We ran PBEsol on rhombohedral Be2Zn5S7 (space group R3m) (+3% equibiaxial strain in (0001)) and found that its calculated Eg^dir is 2.450 eV.

We ran PBEsol on orthorhombic Ta2Nb3Ag (space group Cmmm) and found that its min. optical phonon freq. at Γ (imag. as negative) is 85.48 cm⁻¹.

We ran vdW-DF on rhombohedral Sr2AuO2I (space group R-3m) and found that its Hill shear modulus is 17.52 GPa, its VRH Young's modulus is 46.34 GPa, its elastic stiffness constant C11 is 74.02 GPa, its elastic stiffness constant C12 is 35.06 GPa and its elastic stiffness constant C13 is 24.60 GPa.

When NiTiO3 (R-3) at ambient pressure is measured, the volume is 10.11 Å³/atom (diffraction). When ilmenite-type nickel titanium trioxide (P = 12 GPa) is calculated with r2SCAN, the V/N is 9.5 A^3/atom.

In experiments on SnO2 (P42/mnm), the volume is 11.92 Å³/atom (diffraction). We ran MS2 on rutile tin(IV) oxide and found that its V/N is 12.1 A^3/atom.

When Pb3Hg2S4Te (space group Imm2) (on the lattice of Cd3Hg2S4Te) is calculated with PBEsol, the calculated energy band gap is 0.36 eV.

In experiments on GaS (P63/mmc) at ambient pressure, the volume is 21.57 Å³/atom (diffraction). We ran MACE-MPA-0+D3(BJ) (machine-learned potential) on rhombohedral gallium monosulfide (space group R-3m) (P = 2 GPa) and found that its V/N is 20.4 A^3/atom.

When hexagonal hafnium(III) nitride (space group P-62m) is calculated with HSE06 (remark: doubtful: the average over energy may be far from the value at the Fermi level itself, and can even change the other way), the density of states within about 0.2 eV of the Fermi energy is 0.362 states/eV per atom.

When trigonal Zr2TiCrS8 (space group P-3m1) is calculated with MS0, the calculated energy band gap is 0.00 eV.

When orthorhombic FeCo3Ge (space group Cmcm) (P = 6 GPa) is calculated with PBEsol, the V/N is 10.8 A^3/atom.

We ran MACE-MPA-0 (machine-learned potential) on tetragonal Mg3CdSn2O6 (space group P4mm) (remark: doubtful: it includes the strain energy of another functional's geometry) and found that its E_f is -1.75 eV/atom.

When tetragonal hafnium(IV) oxide (space group P4_2/nmc) (-0.8% [110] uniaxial strain) is calculated with r2SCAN (remark: doubtful), the mh* (harmonic average over directions) is 1.230 m0.

We ran PBEsol on MgIn7La4Pt2Li2 (space group P1) (-1.5% biaxial strain in the (001) plane, other dimensions held) and found that its density of states within about 0.4 eV of the Fermi energy is 0.613 states/eV per atom, its elastic strain energy is 5.200 meV per atom and its average in-plane stress (tensile positive) is -2.499 GPa.

When trigonal MoTiSe2Te2 (space group P3m1) (P = 1.5 GPa) is calculated with r²SCAN+rVV10, the cell parameter a is 3.517 Å, the lattice constant c is 12.93 Å, the crystal density is 6.680 g/cm³, the average nearest-neighbor distance ⟨dNN⟩ is 2.603 Å and the avg. NN distance at the Mo site (6 neighbors) is 2.650 Å.

We ran r2SCAN on W6PtCu (space group P4/mmm) and found that its crystal density is 18.51 g/cm³, its average nearest-neighbor distance ⟨dNN⟩ is 2.760 Å, its cell parameter a is 3.945 Å, its lattice constant c is 7.849 Å and its avg. NN distance at the Cu site (12 neighbors) is 2.763 Å.

We ran r²SCAN+D3(BJ) on monoclinic Au2HgSiSSe3 (space group Cm) (remark: doubtful) and found that its me* is 0.43 m0.